With PW91, we obtain for Ta2O5 in Pmm2 (+3.6% biaxial strain in the (001) plane, other dimensions held) a m_e* of 0.56 m0. With PBE+D3(BJ), we obtain for In3GaSe4 in P3m1 a single-crystal elastic constant C33 of 35.13 GPa, a single-crystal elastic constant C44 of 10.47 GPa and a Poisson's ratio (Voigt–Reuss–Hill average) of 0.258. With GGA-PBEsol, we obtain for InFeO3 in R-3c a DOS within ~0.2 eV of E_F of 0.599 states/eV per atom, a spin polarization near E_F of -48.35 % and a largest local magnetic moment (spin contribution) of 2.193 Bohr magnetons. With r2SCAN+D3(BJ), we obtain for antimony(III) sulfide in R-3m ((0001) biaxial strain, ε = -1.5%) (remark: doubtful: it includes the strain energy of another functional's geometry) a strain energy E_s of 3.441 meV per atom. Calculations on scandium tantalate in C2/c with GGA-PBE yield a volume of 11.3 Å³/atom. Calculations on Mo3VS7Se in P3m1 ((0001) biaxial strain, ε = -1.5%) with DFT-LDA yield a DOS within ~0.4 eV of E_F of 0.228 states/eV per atom and a largest local magnetic moment (spin contribution) of 0.002 Bohr magnetons. Calculations on LiAgS2 in Pnnm with GGA-PBEsol yield a m_e* of 0.46 m0. With PBEsol+D3(BJ), we obtain for ordered BaZr0.5Ti0.5O3 in P4/mmm (P = 16 GPa) a volume of 12.3 Å³/atom. Calculations on WPdGe in P-62m (using the TiPdGe cell parameters) with r2SCAN meta-GGA yield a DOS within ~0.2 eV of E_F of 0.743 states/eV per atom. Calculations on GeBi2Ga2Te7 in P-3m1 with rVV10 yield a DOS within ~0.4 eV of E_F of 0.374 states/eV per atom, a single-crystal elastic constant C11 of 46.11 GPa, a single-crystal elastic constant C12 of 39.73 GPa, a single-crystal elastic constant C13 of 24.00 GPa, a single-crystal elastic constant C33 of 40.08 GPa and a single-crystal elastic constant C44 of 5.15 GPa. Calculations on CoMnV2O7 in C2 with DFT-LDA yield a volume of 10.8 Å³/atom. Calculations on rock salt scandium mononitride in Fm-3m ((001) biaxial strain, ε = -1%) with GGA-PBE yield a volume of 11.3 Å³/atom. When unstrained ScN (Fm-3m) is measured, the volume is 10.94 Å³/atom (diffraction).